{"formula": "EuPtIn", "sg": "Pnma", "measured": "a = 7.469, b = 4.473, c = 8.435 Å (single crystal, single-crystal X-ray diffraction, on the paper's own axes)", "xc": "PBE+U", "a-axis length [Å]": 7.540, "unit cell dimension b [Å]": 4.575, "lattice constant c [Å]": 8.537}
{"formula": "MgIn", "sg": "P4/mmm", "case": "-2% (110) biaxial strain", "measured": "unstrained MgIn (NaBi type, P4/mmm): a = 3.25, c = 4.39 Å", "xc": "PBE", "a-axis length [Å]": 3.257, "lattice constant c [Å]": 4.343, "density [g cm⁻³]": 5.017, "average distance from each atom to its closest neighbor [Å]": 3.133, "shortest Mg nearest-neighbour distance [Å]": 3.133, "maximum distance from Mg to its first-shell neighbors [Å]": 3.257}
{"formula": "CuIn2Al3O8", "sg": "Cm", "case": "+1.6% (001) biaxial strain", "xc": "PBE", "a-axis length [Å]": 17.38, "unit cell dimension b [Å]": 3.322, "lattice constant c [Å]": 5.652, "density [g cm⁻³]": 5.139, "average distance from each atom to its closest neighbor [Å]": 1.913, "shortest In nearest-neighbour distance [Å]": 2.132}
{"formula": "PbNiCl4", "sg": "C2/m", "case": "-4.5% (100) biaxial strain", "xc": "rev-vdW-DF2", "a-axis length [Å]": 11.84, "unit cell dimension b [Å]": 3.568, "lattice constant c [Å]": 6.723, "density [g cm⁻³]": 4.889, "average distance from each atom to its closest neighbor [Å]": 2.484, "shortest Ni nearest-neighbour distance [Å]": 2.414}
{"formula": "NiCu5", "sg": "P4/mmm", "xc": "PBEsol", "a-axis length [Å]": 2.510, "lattice constant c [Å]": 10.62, "density [g cm⁻³]": 9.338, "average distance from each atom to its closest neighbor [Å]": 2.492, "shortest Ni nearest-neighbour distance [Å]": 2.474, "maximum distance from Ni to its first-shell neighbors [Å]": 2.510}
{"formula": "B4SbP3", "sg": "P-43m", "xc": "PBE", "a-axis length [Å]": 4.731, "density [g cm⁻³]": 4.045, "average distance from each atom to its closest neighbor [Å]": 2.030, "shortest B nearest-neighbour distance [Å]": 2.008, "maximum distance from B to its first-shell neighbors [Å]": 2.183}
{"formula": "BaSrTi2Se6", "sg": "P4/mmm", "case": "at 4 GPa", "xc": "PBE", "a-axis length [Å]": 4.959, "lattice constant c [Å]": 9.899, "density [g cm⁻³]": 5.420, "average distance from each atom to its closest neighbor [Å]": 2.677, "shortest Ti nearest-neighbour distance [Å]": 2.463, "maximum distance from Ti to its first-shell neighbors [Å]": 2.486}
{"formula": "Bi2InSbTe6", "sg": "R3m", "case": "+2.4% (0001) biaxial strain", "xc": "PBE+D3(BJ)", "a-axis length [Å]": 4.430, "lattice constant c [Å]": 57.76, "density [g cm⁻³]": 7.206, "average distance from each atom to its closest neighbor [Å]": 3.063, "shortest Te nearest-neighbour distance [Å]": 2.942, "maximum distance from Te to its first-shell neighbors [Å]": 3.254}
{"formula": "TaWMoP3", "sg": "Cm", "xc": "r²SCAN", "a-axis length [Å]": 8.588, "unit cell dimension b [Å]": 3.260, "lattice constant c [Å]": 6.517, "density [g cm⁻³]": 10.29, "average distance from each atom to its closest neighbor [Å]": 2.461, "cell angle beta (conventional cell) [°]": 101.6}
{"formula": "ordered Co2Hf0.5Zr0.5Si2", "sg": "C2/m", "xc": "PBE", "a-axis length [Å]": 10.36, "unit cell dimension b [Å]": 3.740, "lattice constant c [Å]": 7.481, "density [g cm⁻³]": 7.587, "average distance from each atom to its closest neighbor [Å]": 2.373, "cell angle beta (conventional cell) [°]": 111.2}
{"formula": "Ta2WCN2", "sg": "Pm", "case": "-2.4% (010) biaxial strain", "xc": "PBE", "a-axis length [Å]": 5.062, "unit cell dimension b [Å]": 2.933, "lattice constant c [Å]": 5.126, "density [g cm⁻³]": 14.69, "average distance from each atom to its closest neighbor [Å]": 2.059, "shortest N nearest-neighbour distance [Å]": 2.011}
{"formula": "ordered CuAl0.5Ga0.5O2", "sg": "P-3m1", "xc": "PBE", "a-axis length [Å]": 2.948, "lattice constant c [Å]": 11.49, "density [g cm⁻³]": 5.523, "average distance from each atom to its closest neighbor [Å]": 1.900, "shortest Al nearest-neighbour distance [Å]": 1.951, "maximum distance from Al to its first-shell neighbors [Å]": 1.951}
{"formula": "PdAu3", "sg": "I4/mmm", "case": "uniaxial strain ∥ [001]: +1.5%", "xc": "r²SCAN", "a-axis length [Å]": 4.098, "lattice constant c [Å]": 8.045, "density [g cm⁻³]": 17.14, "average distance from each atom to its closest neighbor [Å]": 2.871, "shortest Pd nearest-neighbour distance [Å]": 2.871, "maximum distance from Pd to its first-shell neighbors [Å]": 2.898}
{"formula": "TaNb5P6", "sg": "Imm2", "case": "+1.2% biaxial strain in the (010) plane", "xc": "PBE", "a-axis length [Å]": 3.381, "unit cell dimension b [Å]": 9.941, "lattice constant c [Å]": 11.56, "density [g cm⁻³]": 7.108, "average distance from each atom to its closest neighbor [Å]": 2.550, "shortest Ta nearest-neighbour distance [Å]": 2.546}
{"formula": "SiS2-type beryllium chloride", "measured": "a = 5.285, b = 9.807, c = 5.227 Å (diffraction, on the paper's own axes), density = 1.9 g/cm³ (orthorhombic)", "xc": "r2SCAN+D3(BJ)", "a-axis length [Å]": 5.144, "unit cell dimension b [Å]": 9.684, "lattice constant c [Å]": 5.201, "density [g cm⁻³]": 2.049, "average distance from each atom to its closest neighbor [Å]": 2.026, "shortest Be–X distance (X any atom) [Å]": 2.026}
{"formula": "rock-salt strontium selenide", "sg": "Fm-3m", "measured": "a = 6.24 Å (NaCl type), density = 4.54 g/cm³", "xc": "PBEsol", "a-axis length [Å]": 6.195, "density [g cm⁻³]": 4.653, "average distance from each atom to its closest neighbor [Å]": 3.098, "shortest Sr nearest-neighbour distance [Å]": 3.098, "maximum distance from Sr to its first-shell neighbors [Å]": 3.098}
{"formula": "Bi5SbSe9", "case": "2D slab", "xc": "PBEsol", "a-axis length [Å]": 4.090, "unit cell dimension b [Å]": 21.28, "average distance from each atom to its closest neighbor [Å]": 2.860, "out-of-plane distance between the outermost atoms [Å]": 6.992}
{"formula": "ordered Mg0.375Zn0.625O", "sg": "Pm", "case": "+2% (001) biaxial strain", "xc": "PBE", "a-axis length [Å]": 5.694, "unit cell dimension b [Å]": 6.711, "lattice constant c [Å]": 5.446, "density [g cm⁻³]": 4.211, "average distance from each atom to its closest neighbor [Å]": 1.982, "shortest Mg nearest-neighbour distance [Å]": 1.976}
{"formula": "ErMn8Si3", "sg": "C2/c", "xc": "PBE", "a-axis length [Å]": 6.327, "unit cell dimension b [Å]": 13.87, "lattice constant c [Å]": 7.504, "cell angle beta (conventional cell) [°]": 112.8}
{"formula": "Hf3Ta2S6Se4", "sg": "P3m1", "case": "+2.4% (0001) biaxial strain", "xc": "PBE+D3(BJ)", "a-axis length [Å]": 3.629, "lattice constant c [Å]": 29.11, "density [g cm⁻³]": 7.032, "average distance from each atom to its closest neighbor [Å]": 2.562, "shortest S nearest-neighbour distance [Å]": 2.514, "maximum distance from S to its first-shell neighbors [Å]": 2.533}
{"formula": "InAlO3", "sg": "R32", "case": "uniaxial strain ∥ [1-100]: +0.75%", "xc": "PBEsol", "a-axis length [Å]": 5.218, "lattice constant c [Å]": 13.59, "density [g cm⁻³]": 5.936, "average distance from each atom to its closest neighbor [Å]": 1.971, "shortest O nearest-neighbour distance [Å]": 1.920, "maximum distance from O to its first-shell neighbors [Å]": 2.084}
{"formula": "ordered Ta1.5Nb0.5O5", "sg": "Pm", "case": "-1% (001) biaxial strain", "xc": "PBEsol", "a-axis length [Å]": 3.840, "unit cell dimension b [Å]": 3.801, "lattice constant c [Å]": 13.08, "density [g cm⁻³]": 6.919, "average distance from each atom to its closest neighbor [Å]": 1.912, "shortest Ta nearest-neighbour distance [Å]": 1.892}
{"formula": "antifluorite potassium telluride", "measured": "a = 8.168 Å (antifluorite), density = 2.52 g/cm³ (fluorite, pycnometric)", "xc": "r²SCAN", "a-axis length [Å]": 8.186, "density [g cm⁻³]": 2.492, "average distance from each atom to its closest neighbor [Å]": 3.545, "shortest Te nearest-neighbour distance [Å]": 3.545, "maximum distance from Te to its first-shell neighbors [Å]": 3.545}
{"formula": "HfZrAs3Se", "sg": "P4mm", "case": "+2% (110) biaxial strain", "xc": "LDA", "a-axis length [Å]": 3.751, "lattice constant c [Å]": 8.065, "density [g cm⁻³]": 8.395, "average distance from each atom to its closest neighbor [Å]": 2.720, "shortest Hf nearest-neighbour distance [Å]": 2.772, "maximum distance from Hf to its first-shell neighbors [Å]": 2.863}
{"formula": "Mg7Nb4V2", "sg": "R-3m", "xc": "PBE", "a-axis length [Å]": 5.325, "lattice constant c [Å]": 29.34}
{"formula": "ordered BaHg0.5Zn0.5O2", "sg": "P4/mmm", "case": "+1% (001) biaxial strain", "xc": "PBE", "a-axis length [Å]": 4.089, "lattice constant c [Å]": 9.377, "density [g cm⁻³]": 6.403, "average distance from each atom to its closest neighbor [Å]": 2.204, "shortest Hg nearest-neighbour distance [Å]": 2.012, "maximum distance from Hg to its first-shell neighbors [Å]": 2.012}
{"formula": "AlB7N8", "sg": "Imm2", "xc": "PBE+D3(BJ)", "a-axis length [Å]": 2.577, "unit cell dimension b [Å]": 25.95, "lattice constant c [Å]": 4.531, "density [g cm⁻³]": 2.353, "average distance from each atom to its closest neighbor [Å]": 1.477}
{"formula": "InGaAlAs3", "sg": "Cm", "case": "-0.5% uniaxial strain along [001]", "xc": "PBEsol", "a-axis length [Å]": 13.62, "unit cell dimension b [Å]": 4.111, "lattice constant c [Å]": 5.780, "density [g cm⁻³]": 4.945, "average distance from each atom to its closest neighbor [Å]": 2.478, "shortest As nearest-neighbour distance [Å]": 2.448}
{"formula": "Mg3InGaO6", "sg": "R3m", "case": "-4.5% uniaxial strain along [0001]", "xc": "PBEsol", "a-axis length [Å]": 3.374, "lattice constant c [Å]": 38.81, "density [g cm⁻³]": 4.602, "average distance from each atom to its closest neighbor [Å]": 1.939, "shortest O nearest-neighbour distance [Å]": 1.877, "maximum distance from O to its first-shell neighbors [Å]": 2.187}
{"formula": "Zr3Nb3C2N4", "sg": "P4mm", "case": "+3% (001) biaxial strain", "xc": "PBE", "a-axis length [Å]": 3.294, "lattice constant c [Å]": 13.50, "density [g cm⁻³]": 7.169, "average distance from each atom to its closest neighbor [Å]": 2.222, "shortest Zr nearest-neighbour distance [Å]": 2.229, "maximum distance from Zr to its first-shell neighbors [Å]": 2.330}
{"formula": "ordered Zr2AlSb0.5P0.5", "sg": "Pm", "xc": "PBEsol", "a-axis length [Å]": 5.434, "unit cell dimension b [Å]": 3.885, "lattice constant c [Å]": 7.240, "density [g cm⁻³]": 6.208, "average distance from each atom to its closest neighbor [Å]": 2.667, "cell angle beta (conventional cell) [°]": 90.17}
{"formula": "ordered In0.5Ga0.5P0.25Sb0.25As0.5", "sg": "C2", "case": "uniaxial strain ∥ [010]: +1.5%", "xc": "PBE", "a-axis length [Å]": 13.26, "unit cell dimension b [Å]": 6.132, "lattice constant c [Å]": 6.013, "density [g cm⁻³]": 5.096, "average distance from each atom to its closest neighbor [Å]": 2.516, "shortest P nearest-neighbour distance [Å]": 2.411}